GaIrRuV (F-43m, No. 216), P = 1.5 GPa by r2SCAN meta-GGA -> N(E) within ~0.2 eV of E_F 0.673 states/eV per atom, average v_F 1.795 10⁵ m/s, spin polarization near the Fermi level 97.08 %, maximum site-projected spin moment 1.076 μB
NiO (P3m1) by r2SCAN meta-GGA -> average volume per atom 11 Å^3/atom; vs experimental value: NiO (Fm-3m): volume 9.11 Å³/atom (diffraction)